Hg1 Mg3 S4 (space group P-43m, #215), +2% biaxial strain in the (110) plane by DD-r²SCANH+SOC => theoretical minimum direct band gap 3.469 eV
Ag1 Al1 S2 (space group P3m1, #156), +0.5% biaxial strain in the (10-10) plane by DFT-PBEsol => volume 18.0 Å³ per atom; vs experiment: unstrained Ag1 Al1 S2 (P3m1): volume = 18.14 Å³/atom (diffraction)
Co1 Hf2 (space group I4/mcm, #140) by LAK => volume 18.6 Å³ per atom
B2 CoAl (space group Pm-3m, #221), +1% biaxial strain in the (111) plane by EAM (force field) => lowest optical-branch frequency at the BZ center (negative for an imaginary mode) 275.9 1/cm
Lu1 O8 V2 Y1 (space group I-4m2, #119) by DFT (r2SCAN) => volume 13.0 Å³ per atom
Mo1 Pb2 (space group I4/mcm, #140) by DFT-PBEsol => mean density of states in a window of roughly ±0.4 eV centred on EF 0.624 states/eV per atom, polycrystalline shear modulus in the Voigt-Reuss-Hill approximation 64.66 GPa, E_VRH 161.6 GPa, elastic tensor component C11 186.9 GPa, elastic tensor component C12 45.85 GPa, elastic tensor component C13 74.38 GPa
O3 Sb1 Sc1 (space group R3m, #160) by DFT-PBEsol => density 4.914 g/cm^3, average nearest-neighbor distance ⟨dNN⟩ 2.018 Å, a-axis length 5.821 Å, lattice parameter c 7.417 Å, ⟨dNN⟩ (Sc site, 6-fold coordination) 2.124 Å
Bi2 Ge1 In2 (space group C2/m, #12), on the lattice of In2SnBi2 by DFT-PBEsol => lowest optical-branch frequency at the BZ center (negative for an imaginary mode) 18.82 1/cm